crystal  space group  case  method  remark  electron work function [eV]  measured
NiHI  P6_3/mmc, hexagonal  (11-20) facet, 6.6 Å thick film  PBE  -  5.19  -
zinc (Zn)  -  (10-10) surface slab, about 12 Å thick, with silver in place of the outermost zinc  PBEsol  -  4.83  -
titanium monosilicide (TiSi)  -  (100) surface slab, around 10 Å in thickness  LDA  -  3.25  -
NiAs-type nickel bismuthide  -  (10-10) facet, 7.2 Å thick film  LDA  -  4.41  -
indium monosulfide (InS)  -  antimony substituting for sulfur in a sheet, 25% Sb-doped  PBE  doubtful  6.10  -
Mn2SbBi  P-6m2, hexagonal  (11-20) facet, 6.3 Å thick film  PW91  -  4.23  -
RuPtGeSi  P21  (100) surface, 9.6 Å film  r2SCAN  -  4.62  -
MoN  P63/mmc  (10-10) surface, 12.3 Å film  PBEsol  -  4.87  MoN (phase not stated): work function = 5.33 eV (capacitor top electrode material)
Te  -  (001) film, about 10 Å thick  WC  -  4.63  -
YVS6  Pm  sheet, 1 layer  rVV10  doubtful  5.95  -
GeBi2S2Te2  R3m, rhombohedral  two-dimensional structure, thickness of 2 layers  rev-vdW-DF2  doubtful  5.52  -
rhodium ditelluride (RhTe2)  Pa-3, cubic  (001) facet, 12.9 Å thick film  rVV10  -  4.63  -
Ti2NbN3  I4/mmm  (001) surface, 12.8 Å film  PBEsol  -  3.24  -
Ta3B2  P4/mbm, tetragonal  (100) facet, 12.4 Å thick film  r2SCAN  -  4.13  -
Cu2Sb-type manganese aluminum germanide  -  (100) facet, 5.8 Å thick film  PBE  -  4.54  -
TaVN2  P-6m2, hexagonal  (11-20) facet, 7.1 Å thick film  r2SCAN  doubtful  4.14  -
ScGe2SbSe5  P3m1  sheet, 2 layers  LDA  doubtful  6.45  -
beta-SbO2  C2/c  (001) surface, 11.7 Å film  LDA  -  6.47  -
WMoN2  P3m1, trigonal  (11-20) facet, 8.8 Å thick film  PBE  -  4.17  -
magnesium germanium nitride (MgGeN2)  R-3m, rhombohedral  (10-10) facet, 5.1 Å thick film  revTPSS  -  3.46  -
moncheite (platinum ditelluride)  -  (11-20) facet, 10.1 Å thick film  PBE  -  4.38  PtTe2 (1T, P-3m1): work function = 4.65 eV (single crystal, (001) face, ultraviolet photoelectron spectroscopy)
TiHfCN  R3m, rhombohedral  (11-20) facet, 9.5 Å thick film  r2SCAN  -  3.22  -
B11 TiAg  P4/nmm, tetragonal  (100) facet, 5.8 Å thick film  PBE  -  3.62  -
Si2CGe  R3m, rhombohedral  (11-20) facet, 10.0 Å thick film  PBE+rVV10L  -  4.47  -